First-principles data

Cr7MoN8 (Cm, no. 8)
functional: MACE-MPA-0 (machine-learned potential)
remark: without LO-TO splitting
ω_max(Γ): 533 cm⁻¹

Ge4SSe3 (Pm), +2.4% uniaxial strain along [100]
functional: rVV10
remark: without LO-TO splitting
ω_max(Γ): 273 cm⁻¹

Ca2ZnO2Cl2 (I4/mmm)
functional: PBEsol+D3
remark: without LO-TO splitting
ω_max(Γ): 630 cm⁻¹

MgGaAlSe4 (I-4, no. 82)
functional: r2SCAN meta-GGA
remark: without LO-TO splitting
ω_max(Γ): 364 cm⁻¹

wurtzite AlN
functional: r2SCAN+D4
remark: without LO-TO splitting
ω_max(Γ): 746 cm⁻¹
measured: AlN (F-43m): highest zone-centre phonon = 646 cm⁻¹ (film, infrared spectroscopic ellipsometry)

ordered Sc0.5Ga0.5N (P-4m2, no. 115)
functional: PET-MAD-S 1.6 (machine-learned potential)
remark: without LO-TO splitting
ω_max(Γ): 650 cm⁻¹

Hg3Zn5S8 (P3m1)
functional: MACE-MPA-0 (machine-learned potential)
remark: without LO-TO splitting
ω_max(Γ): 312 cm⁻¹

ordered Mg0.5Zn0.5Se (P3m1, no. 156), +1.5% uniaxial deformation along [0001]
functional: DFT (PBEsol)
remark: without LO-TO splitting
ω_max(Γ): 288 cm⁻¹

YN (P63/mmc, no. 194)
functional: MACE-MPA-0 (machine-learned potential)
remark: without LO-TO splitting
ω_max(Γ): 406 cm⁻¹

argutite (GeO2), at 6 gigapascals
functional: PBEsol+D3(BJ)
remark: without LO-TO splitting
ω_max(Γ): 883 cm⁻¹
measured: GeO2 (rutile-type, P42/mnm) at ambient pressure: highest zone-centre phonon = 873 cm⁻¹ (300 K, micro-Raman spectroscopy)

MnGeO4 (Cmmm, no. 65)
functional: DFT (PBE)
remark: not the ground state; without LO-TO splitting
ω_max(Γ): 772 cm⁻¹

HfZrO4 (Cmmm), at 8 GPa
functional: DFT (PBEsol)
remark: without LO-TO splitting
ω_max(Γ): 825 cm⁻¹